Simulation summary

According to PBE, rhombohedral LaTi2BiO6 (space group R32, no. 155) has an average volume per atom of 12.4 A^3/atom. According to GFN1-xTB (tight binding), orthorhombic ordered Si0.5Ge0.5 (space group Pmma, no. 51) (-1.2% (100) biaxial strain) has an energy relative to the unstrained structure of 3.097 meV per atom and a mean in-plane normal stress in the tension-positive convention of -1.792 GPa. At the PBEsol level, Ga3AlN4 (space group P3m1) (+1.2% shear strain between [0001] and [1-100]) shows an energy relative to the unstrained structure of 0.468 meV per atom and a shear stress of 1.133 GPa. According to r2SCAN, tetragonal barium titanate (space group P4mm, no. 99) ((110)-plane biaxial strain: +2.4%, cell clamped out of plane) has a calculated E_g of 2.15 eV. Experimentally, unstrained BaTiO3 (P4mm) has a band gap of 3.3 eV. According to LDA, trigonal Zn4SSe2Te (space group P3m1, no. 156) has a hole effective mass (harmonic mean over directions) of 0.259 m_e. According to MACE-MPA-0 (machine-learned potential), hexagonal Co3Al (space group P-6m2, no. 187) has an average volume per atom of 11.7 A^3/atom. At the PET-MAD-S 1.6 (machine-learned potential) level, orthorhombic In3GaPSb3 (space group Pmm2, no. 25) shows a formation energy of -0.22 eV/atom. At the RPBE level, Ru11Pt (space group Pmm2) shows an average volume per atom of 14.1 A^3/atom. At the r2SCAN level, trigonal ordered Ga0.5Al0.5P (space group P3m1, no. 156) (under uniaxial strain of -3% in the [11-20] direction) shows an energy relative to the unstrained structure of 8.675 meV per atom and a σ_uniaxial (tensile > 0) of -4.594 GPa. According to PBEsol, monoclinic InGaAl2AsSb3 (space group Pm, no. 6) has an average volume per atom of 28.6 A^3/atom. At the PBEsol level, monoclinic Ni3Sn3Bi (space group Cm, no. 8) shows an electronic density of states near the Fermi level (within about 0.2 eV) of 0.495 states/eV per atom. According to PBE+D3(BJ), monoclinic NiRhCl6 (space group C2, no. 5) has a formation energy of -0.67 eV/atom. At the HSE06@PBE level, cubic AgAl5Se8 (space group F-43m, no. 216) ((001)-plane biaxial strain: -4.5%, cell clamped out of plane) shows a calculated E_g of 1.68 eV. According to PBEsol, orthorhombic MnNi (space group Amm2, no. 38) (under uniaxial strain of +1% in the [010] direction) has a maximum local spin moment of 1.994 μB, an energy relative to the unstrained structure of 0.658 meV per atom and a σ_uniaxial (tensile > 0) of 1.933 GPa. According to PBEsol, hexagonal silicon carbide (SiC) (space group P-6m2, no. 187) has a Hill shear modulus of 158.8 GPa, an E_VRH of 376.7 GPa, an elastic stiffness constant C11 of 476.9 GPa, an elastic stiffness constant C12 of 89.60 GPa and an elastic stiffness constant C13 of 32.95 GPa. Experiment gives SiC (6H, P63mc) a Young's modulus of 450 GPa (approximate value). Experiment gives SiC (phase not stated) a shear modulus of 168 GPa (298 K). At the PBEsol level, orthorhombic SnPb2S3 (space group Immm, no. 71) shows an average volume per atom of 25.0 A^3/atom. At the PBE level, monoclinic SnGe2STe2 (space group Cm, no. 8) (under uniaxial strain of +2% in the [010] direction) shows a cell parameter a of 7.652 Å, a b lattice parameter of 4.289 Å, a unit-cell edge length c of 10.19 Å, a ρ of 5.476 g/cm³, a nearest-neighbor distance averaged over all atoms of 2.721 Å and a shortest center-to-vertex distance in the Sn coordination polyhedron of 2.777 Å. At the PBEsol level, Rh2O3(III)-type indium oxide (strained +0.75% in shear between [100] and [001]) (remark: without LO-TO splitting) shows a highest Γ-point phonon frequency of 595 1/cm. In experiments on In2O3 (Ia-3), the highest zone-centre phonon is 636 cm⁻¹ (at 10 K, by Raman spectroscopy, on a single crystal). At the LAK level, tetragonal Ta4BC (space group I422, no. 97) (strained +4.5% in shear between [001] and [100]) shows an electronic density of states near the Fermi level (within about 0.2 eV) of 0.420 states/eV per atom. According to PBE, cubic Ga3BAs4 (space group P-43m, no. 215) has a ρ of 5.099 g/cm³, a nearest-neighbor distance averaged over all atoms of 2.288 Å, a cell parameter a of 5.531 Å and an average nearest-neighbor distance at the 4-coordinate B site of 2.175 Å. At the PBEsol level, Ca4BiNbS8 (space group C2/m) shows a calculated E_g of 0.00 eV. According to RPBE, tetragonal ordered Sc0.5In0.5N (space group P4/mmm, no. 123) (remark: doubtful) has a hole effective mass (harmonic mean over directions) of 0.542 m_e. At the SevenNet-0 (machine-learned potential) level, In3Ga2P2As3 (space group R3m) shows a formation energy of -0.26 eV/atom. At the PBEsol level, rhombohedral TiV2RuO6 (space group R3, no. 146) (+0.5% (0001) biaxial strain) shows a net magnetic moment μ of 0.40 μB per atom. According to HSE06@PBE, Sr2SeSO2 (space group Cc) has a calculated direct band gap of 2.331 eV. According to PBEsol, CaIn2C2 (space group P2/m) (on the lattice of CaGa2C2) has an electronic density of states near the Fermi level (within about 0.2 eV) of 0.310 states/eV per atom. According to PBEsol, Pb2SSe (space group P4/mmm) (remark: doubtful: the gap is so narrow that the bands may be crossed or inverted) has a calculated direct band gap of 0.071 eV. In the lab, PbS0.5Se0.5 (alloy, Fm-3m) shows a band gap of 0.33 eV (300 K). According to PBEsol, Ga6PAs5 (space group P3m1) (on the lattice of Al6PAs5) has a calculated direct band gap of 0.497 eV. At the PBE level, trigonal Ag2CuSn (space group P3m1, no. 156) shows a calculated E_g of 0.00 eV. According to PET-OMAD-S (machine-learned potential), monoclinic Be2NiAgAl2 (space group Pm, no. 6) (12 GPa) has an average volume per atom of 11.8 A^3/atom. At the PBE level, trigonal Sn2Hg3Zn3S8 (space group P3m1, no. 156) shows a ρ of 5.213 g/cm³, a nearest-neighbor distance averaged over all atoms of 2.491 Å, a cell parameter a of 4.031 Å, a unit-cell edge length c of 29.25 Å and an average nearest-neighbor distance at the 4-coordinate Sn site of 2.839 Å. At the MACE-MPA-0 (machine-learned potential) level, rhombohedral MnRu4 (space group R-3m, no. 166) shows an average volume per atom of 13.6 A^3/atom.